First-principles data

Compound	Space group	System	Functional	Remark	top zone-centre optical mode [1/cm]	measured
CrAg3S4	P-43m	-	r²SCAN	without LO-TO splitting	381	-
BaSr2Tl3S3Cl3	Cm	-2% biaxial strain in the (001) plane	r²SCAN	without LO-TO splitting	231	-
orthorhombic AlO	Imm2, #44	-	r²SCAN	without LO-TO splitting	722	-
trigonal ordered In₀.₅Ga₀.₂₅Al₀.₂₅P	P3m1, #156	under 2 GPa	r²SCAN	without LO-TO splitting	452	-
ilmenite LiNbO₃	-	+1.5% shear, axes [11̄00] and [112̄0]	r²SCAN	without LO-TO splitting	790	unstrained LiNbO3 (R-3): highest zone-centre phonon 738 cm⁻¹ (powder, Raman scattering)
B2 NiAl	Pm-3m	+2.25% shear strain between [001] and [110]	optB88-vdW	without LO-TO splitting	296	-
hexagonal NbPt₃	P6₃/mmc, #194	-	GGA-PBEsol	without LO-TO splitting	190	-
La2ZnNiSb2	P-6m2	-	GGA-PBEsol	without LO-TO splitting	236	-
zinc blende GaSb	-	+0.8% biaxial strain parallel to (111)	r²SCAN	without LO-TO splitting	222	unstrained GaSb (zinc blende, F-43m): highest zone-centre phonon 225.6 cm⁻¹ (Raman scattering)
tetragonal ordered Mg₀.₅Zn₀.₅S	I4̄2d, #122	uniaxially strained by +3% along [110]	r²SCAN	without LO-TO splitting	346	-
WTiS2Se2	R3m	-	r2SCAN+rVV10	without LO-TO splitting	407	-
rhombohedral CdMg₂S₂Se	R3m, #160	under 8 GPa	HISS	without LO-TO splitting	401	-
orthorhombic MnCrB₂	Amm2, #38	-	HSE06	without LO-TO splitting	744	-
RhPtAl2	Cmmm	-	GGA-PBEsol	without LO-TO splitting	339	-
cubic Ce₃CrN	Pm3̄m, #221	using the Ce₃AlN cell parameters	GGA-PBEsol	without LO-TO splitting	379	-
trigonal Lu₃As₂S	P3̄m1, #164	-	HSE06	without LO-TO splitting	266	-
Ruddlesden–Popper Sr₃Ti₂O₇	-	-	GGA-PBEsol	without LO-TO splitting	683	-
rhombohedral AuYTe₂	R3m, #160	-	vdW-DF-C09	without LO-TO splitting	214	-
ZnIr2S4	Fd-3m	-	GGA-PBEsol	without LO-TO splitting	402	-
tetragonal La₄Pd₃O₈	I4/mmm, #139	-	r²SCAN	without LO-TO splitting	592	-
cubic NiAlGe	F4̄3m, #216	under 4 GPa	HSE06	without LO-TO splitting	307	-
In3BP4	R3m	-	r²SCAN	without LO-TO splitting	716	-
orthorhombic Cs₃Au₂Br	Immm, #71	-	PET-OMat-S (machine-learned potential)	without LO-TO splitting	67	-
tetragonal ordered In₀.₈Ga₀.₂P	I4̄, #82	uniaxially strained by -4.5% along [100]	r²SCAN	without LO-TO splitting	361	-